According to r2SCAN, low-cristobalite AlPO4 in C2221 has an atomic volume of 14.7 A^3/atom. Experimentally, AlPO4 (P3121) has a volume of 12.89 Å³/atom (diffraction).
According to PBE, ZnSnO2 in No. 107 has an atomic volume of 16.5 A^3/atom.
According to SevenNet-l3i5 (machine-learned potential), CaSb2TiS6 in R3 has an atomic volume of 24.7 A^3/atom.
According to Tersoff (force field), Ge5Si9 in C2 (-0.8% biaxial strain in the (001) plane) has an atomic volume of 20.7 A^3/atom.
According to PBE, Hf2NbSiO8 in No. 115 (P = 1.5 GPa) has an atomic volume of 10.7 A^3/atom.
According to MACE-MPA-0 (machine-learned potential), MnP-type PtGe has an atomic volume of 16.8 A^3/atom. As measured, it has a volume of 16.14 Å³/atom (diffraction).
According to PBE, TiCoGe in P-62m (+0.75% biaxial strain in the (0001) plane) has an atomic volume of 13.9 A^3/atom.
According to LDA, Bi2SbS3 in No. 164 (P = 1 GPa) has an atomic volume of 22.7 A^3/atom.
According to r2SCAN, TiSiO4 in No. 3 has an atomic volume of 15.4 A^3/atom.
According to rev-vdW-DF2, PbGePBr in No. 31 ((010) in-plane biaxial strain of -2%) has an atomic volume of 25.0 A^3/atom.
According to GFN1-xTB (tight binding), Pb6ZnSe7 in No. 166 has an atomic volume of 25.5 A^3/atom.
At the PBE level, NiP2S4 in No. 12 shows an atomic volume of 18.7 A^3/atom.